Calculated properties

rhombohedral HfNb3C4 [R-3m], Mo on the Nb site (site 2 of 2), 1 out of 12 by r²SCAN (remark: doubtful: it includes the strain energy of another functional's geometry) => substitution energy E_sub 1.4 eV
trigonal CdZnSSe(11-20) slab [P3m1], 6.2 Å thin film by HSE06@PBE => calculated E_gap 2.9 eV [measured: Cd0.5Zn0.5S0.5Se0.5 (wurtzite, P63mc): band gap = 2.45 eV (film, 300 K, optical transmission)]
orthorhombic BaSrCuO3 [Pmmn] by r²SCAN (remark: doubtful) => magnetic moment 0.0 μ_B/atom
Hf2TaC3 [I4/mmm], (001) surface, 6.8 Å film by PBE => DOS near EF (about ±0.2 eV) 0.239 states/eV per atom
trigonal GaAlNP(11-20) slab [P3m1], 5.2 Å thin film by r²SCAN => VBM depth below vacuum 5.6 eV
trigonal Sn4TeS3Se4 [P3m1] by r2SCAN+D3(BJ) => average volume per atom 26 Å^3/atom
hexagonal NbSiC2 [P63mc] by PBEsol => frequency of the lowest Γ-point optical mode (negative values denote imaginary frequencies) 83.65 cm⁻¹
iron rhodium, (110)-oriented film, ca. 11 Å thick, outermost iron exchanged for zirconium by PBE => ⟨dNN⟩ 2.599 angstrom, vertical height h between the lowest and highest atoms 9.204 angstrom, nearest-neighbour distance from a substitution site to the rest of the slab 2.637 angstrom
Sc3Ta3AlGaN2 [Amm2] by PET-OMAD-S (machine-learned potential) => formation energy per atom -0.9 eV/atom
tetragonal zinc iron oxide [I41/amd], Ni on the Fe site, 1 out of 8 by PBE => unit cell dimension a 5.928 angstrom, length of lattice vector c 8.552 angstrom, average of the 6 shortest interatomic distances from the doping site 2.046 angstrom, atomic volume change ΔΩ/Ω0 -2.100 %
GaSe [C2/m], sheet, 1 layer by r²SCAN => VBM depth below vacuum 5.5 eV [measured: GaSe (P-6m2): ionisation energy = 5.4 eV (ultraviolet photoemission in ultrahigh vacuum)]
B31 manganese monophosphide(001) slab, 11.7 Å thin film by LDA => work function 5.0 eV
Sn4Ge7Si [P3m1], neutral Sn vacancy (site 3 of 4), 36-atom cell by MS2 => calculated energy separation between the highest filled and lowest empty states 0.000 eV
trigonal MgCdZn2O4 [P3m1] by HSE06@PBE => calculated lowest direct band-gap energy E_dir 1.977 eV
monoclinic Pt3PdSi4 [Pm], As on the Si site (site 3 of 4), 1 out of 16 by PBEsol => unit cell dimension a 5.592 angstrom, b lattice parameter 3.592 angstrom, length of lattice vector c 5.958 angstrom, average of the 8 shortest interatomic distances from the doping site 2.669 angstrom, atomic volume change ΔΩ/Ω0 1.061 %
rhombohedral ordered ScAl1.5Ga0.5 [R-3m] by LDA (remark: doubtful: it includes the strain energy of another functional's geometry) => ΔH_mix relative to ScAl2 (Fd-3m) and ScGa2 (Fd-3m) -18.89 meV/atom
HfTiSn2O8 [P3m1] by PBEsol => calculated E_gap 3.9 eV
scheelite-type CaZnF4(001) slab, 11.0 Å thin film by PBEsol => EA 3.3 eV
trigonal Ta3NbS7Se [P3m1], neutral S vacancy (site 6 of 7), 36 atoms/cell by LDA => DOS near EF (about ±0.4 eV) 0.600 states/eV per atom
alpha-plumbous fluoride(010) slab, 7.7 Å thin film by LDA => EA 2.7 eV
tetragonal Tl2CdGeTe4(100) slab [I-42m], 4.2 Å thin film by r²SCAN => calculated E_gap 0.9 eV
monoclinic ordered W0.5Mo0.5 [P2/m] by PBEsol => DOS near EF (about ±0.4 eV) 0.555 states/eV per atom
monoclinic Mg2CaCl6 [C2/m], two-dimensional structure, number of layers: 2 by PBE+D3(BJ) => EA 2.7 eV
monoclinic ordered Zn0.5Cd0.5S [Cm] by PBE => average volume per atom 23 Å^3/atom
LiSbTe2 [P-3m1], (11-20) surface, 8.5 Å film by HSE06@PBE => EA 3.9 eV
monoclinic Sc2TaNbO8 [P2] by r²SCAN (remark: doubtful: it includes the strain energy of another functional's geometry) => formation energy per atom -3.5 eV/atom
tetragonal MgCdSi2As4 [I-4] by r²SCAN => me* 0.23 mₑ
tetragonal SiGe5(100) slab [I-4m2], 8.0 Å slab, dangling bonds saturated with H by r²SCAN => E_surf with the bulk solid and H2 molecules as reference states 0.311 J m-2
orthorhombic sodium iron trifluoride [Cmcm], neutral H interstitial defect, 30 atoms/cell by PBE => cell spin magnetic moment 23 μ_B, maximum atom-resolved spin moment 3.356 μ_B
bcc nickel by LDA => maximum atom-resolved spin moment 0.335 μ_B [measured: Ni (fcc, Fm-3m): ordered moment = 0.6 μB (for Ni, 0 K, neutron diffraction)]
1T-platinum(IV) selenide, two-dimensional structure, number of layers: 3 by r2SCAN+D3(BJ) => calculated lowest direct band-gap energy E_dir 0.943 eV
cubic Hf4C3N [Pm-3m] by WC => ΔH_mix relative to HfN (Fm-3m) and HfC (Fm-3m) -51.67 meV/atom